Within hybrid DFT (HSE06), BaHOBr (P6₃mc) is found to have an average volume per atom of 23.9 Å³ per atom.
Within DFT (PBEsol), TlInSb₄ (P6/mmm) (2 + 2 superlattice) is found to have an average volume per atom of 27.3 Å³ per atom.
Within DFT (PBEsol), wurtzite-derived Mg2SbN3 (Cmc21) is found to have an average volume per atom of 13.6 Å³ per atom.
ordered CaPb₂Te₁.₅Se₁.₅ (Pmmn) (2 + 2 superlattice) was studied in DFT (r2SCAN), where its average volume per atom equals 31.6 Å³ per atom.
Y₂SeSF₂ (P2/c) (2 + 2 superlattice) was studied in PET-MAD-S 1.6 (machine-learned potential), where its average volume per atom equals 20.3 Å³ per atom.
VSiO₂ (R3̄m) was studied in DFT (r2SCAN), where its average volume per atom equals 9.6 Å³ per atom.
As measured, SmOBr (P4/nmm) has a volume of 20.50 Å³/atom (diffraction). SmOBr (P4/nmm) was studied in r2SCAN+D3(BJ), where its average volume per atom equals 20.1 Å³ per atom.
Pt2AuZn (P4/mmm) was studied in DFT (PBEsol), where its average volume per atom equals 15.1 Å³ per atom.
Within PET-MAD-S 1.6 (machine-learned potential), Ba₂HgSn (P4/mmm) is found to have an average volume per atom of 37.0 Å³ per atom.
Within DFT (r2SCAN), K2Rh2SeS3 (Cm) is found to have an average volume per atom of 20.9 Å³ per atom.
Ca₂Pt₂Cd (Immm) was studied in DFT (r2SCAN), where its average volume per atom equals 22.4 Å³ per atom.
Experimentally, Au (Fm-3m) has a volume of 16.88 Å³/atom (293 K, diffraction). Within DFT (r2SCAN), body-centered cubic Au is found to have an average volume per atom of 17.6 Å³ per atom.
ordered Zr₀.₅Ti₀.₅SeS (P2/m) (2 + 2 superlattice) was studied in rev-vdW-DF2, where its average volume per atom equals 22.0 Å³ per atom.
Ti₂Co₃Ir₃ (R3̄m) (1 + 1 superlattice) was studied in SevenNet-l3i5 (machine-learned potential), where its average volume per atom equals 13.4 Å³ per atom.
In the lab, NbPd3 (I4/mmm) shows a volume of 14.90 Å³/atom (diffraction). Within hybrid DFT (HSE06), alpha-NbPd₃ is found to have an average volume per atom of 15.1 Å³ per atom.
Within DFT (PBEsol), Mg₄Y₆AlZn (P2/c) (2 + 2 superlattice) is found to have an average volume per atom of 24.9 Å³ per atom.